Computed values

According to r2SCAN meta-GGA, Sn3CdAu in R3m has a ΔH_f of -0.02 eV per atom.

According to r2SCAN meta-GGA, YB2C2 in P4/mbm has a C p partial density of states at the Fermi level of 0.026 per eV per atom of any kind.

At the r2SCAN meta-GGA level, Fe8As in R-3 shows a magnetization M of 2.33 Bohr magnetons per atom.

At the DFT (PBE) level, BiCaLi in F-43m shows a magnetization M of 0.00 Bohr magnetons per atom.

At the r2SCAN+U level, LiMnCrF6 in P-31c shows a magnetization M of 0.22 Bohr magnetons per atom. Measurements on LiMnCrF6 (phase not stated) find a saturation moment per atom of 0.456 μB (4.2 K).

At the r2SCAN+U level, Pt2NiMgO6 in Cmmm shows a computed smallest direct band-gap energy E_g,dir of 1.55 eV.

At the r2SCAN meta-GGA level, ordered Ba1.5Sr0.5Fe2O5 in C2 shows a magnetization M of 0.00 Bohr magnetons per atom.

According to r2SCAN+rVV10, Be2HgTl2F8 in R-3m has an atomic volume of 13.8 Å³ per atom.

At the r2SCAN meta-GGA level, AgNaBr2 in P4/mmm shows a ΔH_f of -1.13 eV per atom.

At the r2SCAN meta-GGA level, CaB2C6 in Fmm2 shows a volumetric mass density of 2.17 g/cc, a decomposition energy (negative if stable) of 42 meV per atom and an energy of cohesion of 6.89 eV per atom.

According to r2SCAN meta-GGA, ScVNi2Sb2 in I-42d has a magnetization M of 0.33 Bohr magnetons per atom.

According to DFT (PBE), K3BP2 in Immm has a volumetric mass density of 1.73 g/cc and an energy of cohesion of 3.04 eV per atom. Experiment gives K3BP2 (monoclinic) a density of 1.802 g/cm³ (single crystal, X-ray density).

According to r2SCAN meta-GGA, bcc vanadium metal (NSP calculation) has a volumetric mass density of 6.38 g/cc, an energy of cohesion of 4.67 eV per atom and a total DOS at the Fermi energy of 1.67 per eV per atom. In experiments on V (Im-3m), the density is 6 g/cm³ (298 K) and the cohesive energy is 5.3 eV per atom.

According to r2SCAN meta-GGA, CuTiS2 in P3m1 has an atomic volume of 16.8 Å³ per atom.

At the r2SCAN+U level, LaMnO3 (lanthanum manganese oxide) in R-3c shows a volumetric mass density of 6.65 g/cc and a total DOS at the Fermi energy of 0.05 per eV per atom. In the lab, LaMnO3 (R-3c) shows a density of 6.785 g/cm³ (trigonal R-3c, polycrystal, XRD Rietveld).

At the DD-r2SCANH with spin-orbit coupling level, Ta3O7F in Cmmm shows a computed band gap of 4.38 eV.

At the r2SCAN+U level, AlNiF5 in Immm shows a magnetization M of 0.00 Bohr magnetons per atom.

According to DFT (PBE), LuRuB4 in Cmmm has a ΔH_f of -0.63 eV per atom.

At the r2SCAN meta-GGA level, AgNaF4 in C2/m shows an atomic volume of 14.5 Å³ per atom. In experiments on AgNaF4 (I4/mcm), the volume is 13.50 Å³/atom (diffraction).

According to r2SCAN meta-GGA, BaSnB2O6 in R-3c has an atomic volume of 12.9 Å³ per atom.

According to HSE06 hybrid DFT, Bi2Pb2Te5 in P-3m1 has a computed smallest direct band-gap energy E_g,dir of 1.01 eV.

At the GW (G0W0@r2SCAN) level, GaLiNa2As2 in Cmce shows a computed band gap of 1.85 eV.

According to DFT (PBE), Lu4O4SeS in P2/c has a magnetization M of 0.00 Bohr magnetons per atom.

At the r2SCAN meta-GGA level, PtSc5P in P3m1 shows a ΔH_f of -0.70 eV per atom.